Volume: calculated and measured

### YbAG (Yb3Al5O12)
| source | value | notes |
|---|---|---|
| r²SCAN | 10.57 Å³/atom | calculated |
| HSE06+D3 | 10.33 Å³/atom | calculated |
| HSE06 | 10.57 Å³/atom | calculated |
| expt. | 10.64 Å³/atom | 293 K, diffraction |
| expt. | 10.61 Å³/atom | 293 K, diffraction |
| expt. | 10.58 Å³/atom | 293 K, diffraction |

### C12H10Cl2N2O6 (P-1)
| source | value | notes |
|---|---|---|
| r2SCAN+rVV10 | 9.56 Å³/atom | calculated |
| expt. | 9.96 Å³/atom | 90 K, diffraction |

### Hg7InS6Cl5 (P-1)
| source | value | notes |
|---|---|---|
| PBE0 | 27.21 Å³/atom | calculated |
| HSE06 | 27.35 Å³/atom | calculated |
| PBEsol | 25.24 Å³/atom | calculated |
| expt. | 25.02 Å³/atom | 293 K, diffraction |

### EuNi12B6 (R-3m)
| source | value | notes |
|---|---|---|
| r²SCAN | 10.03 Å³/atom | calculated |
| PBE | 10.29 Å³/atom | calculated |
| expt. | 10.27 Å³/atom | diffraction |

### C6H10O5 (C2)
| source | value | notes |
|---|---|---|
| r2SCAN+rVV10 | 7.88 Å³/atom | calculated |
| expt. | 8.28 Å³/atom | 120 K, diffraction |

### SrAl2(PO4)2F2 (P212121)
| source | value | notes |
|---|---|---|
| r²SCAN | 11.42 Å³/atom | calculated |
| expt. | 11.41 Å³/atom | diffraction |

### Dy4FeGa12 (Im-3m)
| source | value | notes |
|---|---|---|
| r²SCAN | 18.23 Å³/atom | calculated |
| expt. | 18.29 Å³/atom | 298 K, diffraction |

### Lu2NiSn6 (Cmmm)
| source | value | notes |
|---|---|---|
| PBE | 23.91 Å³/atom | calculated |
| r2SCAN+rVV10 | 22.97 Å³/atom | calculated |
| r²SCAN | 23.34 Å³/atom | calculated |
| expt. | 23.24 Å³/atom | diffraction |

### LiSr2InB4O10 (P21/c)
| source | value | notes |
|---|---|---|
| r²SCAN | 11.34 Å³/atom | calculated |
| r2SCANh | 11.27 Å³/atom | calculated |
| expt. | 11.30 Å³/atom | diffraction |

### Pb(OH)Cl (Pnma)
| source | value | notes |
|---|---|---|
| r²SCAN | 17.61 Å³/atom | calculated |
| LDA | 16.06 Å³/atom | calculated |
| r2SCAN+rVV10 | 17.11 Å³/atom | calculated |
| expt. | 17.33 Å³/atom | diffraction |

### monoclinic CsH2PO4 (P21/m)
| source | value | notes |
|---|---|---|
| HSE06 | 15.03 Å³/atom | calculated |
| PBEsol | 14.47 Å³/atom | calculated |
| PBE | 15.47 Å³/atom | calculated |
| expt. | 14.67 Å³/atom | diffraction |

### C18H10F3NO6S4 (P-1)
| source | value | notes |
|---|---|---|
| rVV10 | 11.43 Å³/atom | calculated |
| PET-OMat-S+D3(BJ) (machine-learned potential) | 11.69 Å³/atom | calculated |
| expt. | 11.74 Å³/atom | 300 K, diffraction |

### TbCd3 (P63/mmc)
| source | value | notes |
|---|---|---|
| r²SCAN | 23.17 Å³/atom | calculated |
| expt. | 23.12 Å³/atom | diffraction |

### PrC6N9 (Cmcm)
| source | value | notes |
|---|---|---|
| r²SCAN | 14.79 Å³/atom | calculated |
| expt. | 14.39 Å³/atom | diffraction |

### C6H20CoN2O12 (P-1)
| source | value | notes |
|---|---|---|
| r2SCAN+U+rVV10 | 8.04 Å³/atom | calculated |
| expt. | 8.52 Å³/atom | 298 K, diffraction |

### Li2Sb (P-62c)
| source | value | notes |
|---|---|---|
| r²SCAN | 19.83 Å³/atom | calculated |
| expt. | 19.83 Å³/atom | diffraction |